| crystal | space group | system | theory | remark | result | measured |
|---|---|---|---|---|---|---|
| In2GaAlO6 | #146 | ε_[1-100] = +1.2%, uniaxial | DFT-PBE | - | lattice constant a 5.306 Å; lattice constant c 13.76 Å; density 6.324 g/cm³; mean distance to the nearest neighbour 1.976 Å; shortest distance from Al to its first shell of neighbours 1.901 Å; longest distance from Al to its first shell of neighbours 2.042 Å | - |
| LaYNi2O6 | Pmc21 | - | DFT-r2SCAN | - | largest spin moment on one atom 1.010 μB | - |
| Hf2Ta3WC6 | #5 | ε_[100] = -2%, uniaxial | SevenNet-l3i5 (machine-learned potential) | - | volume 11.5 Å³ per atom | - |
| WMoS4 | - | nanosheet, strained -2% along both in-plane axes | Stillinger-Weber (force field) | without LO-TO splitting | top optical phonon 498 cm⁻¹ | - |
| Mo3Ru5 | #25 | - | DFT-PBE | - | calculated band gap 0.00 eV | - |
| NaFeO2 | #12 | +1.5% biaxial strain in (001), no Poisson relaxation | LAK | - | net moment 0.00 μB per atom | unstrained NaFeO2 (R-3m): saturation moment per atom = 1.25 μB (in a saturating field, pulsed-field magnetization to 25 T) |
| TiVSi2 | #25 | - | DFT-r2SCAN | - | longest distance from V to its first shell of neighbours 2.867 Å | - |
| Hf2Nb2Si3Ge | #6 | - | LAK | - | density of states within about 0.2 eV of the Fermi level 0.458 states/eV per atom | - |
| BaSrRu2O6 | Imm2 | - | DFT-r2SCAN | doubtful: it includes the strain energy of another functional's geometry | energy of formation -2.01 eV per atom | - |
| GaAlAsSb | #156 | ε_[1-100] = +3.6%, uniaxial | PET-MAD-S 1.6 (machine-learned potential) | without LO-TO splitting | top optical phonon 351 cm⁻¹ | - |
| Ga4AlP3As2 | #8 | - | PET-OMAD-S (machine-learned potential) | - | lowest optical phonon at the zone centre (negative if imaginary) 67.32 cm⁻¹ | - |
| Sr2AlNbO6 | #123 | ε_[100] = +1.5%, uniaxial | DFT-r2SCAN | doubtful | hole mass (harmonic mean over directions) 1.274 m_e | - |
| TaTiSi2 | #65 | -0.8% equibiaxial strain in (010) | DFT (LDA) | - | longest distance from Si to its first shell of neighbours 2.939 Å; strain normal to the (010) plane 0.656 % | - |
| CuSnO2 | #6 | - | PBE+D3(BJ) | - | density of states within about 0.4 eV of the Fermi level 0.352 states/eV per atom | - |
| HgZn3S4 | #6 | +2% equibiaxial strain in (010) | PET-OMAD-S (machine-learned potential) | without LO-TO splitting | top optical phonon 326 cm⁻¹ | - |
| CuRu | Pm-3m | on the lattice of TiRu | PET-OMat-S (machine-learned potential) | - | bulk modulus 102 GPa | - |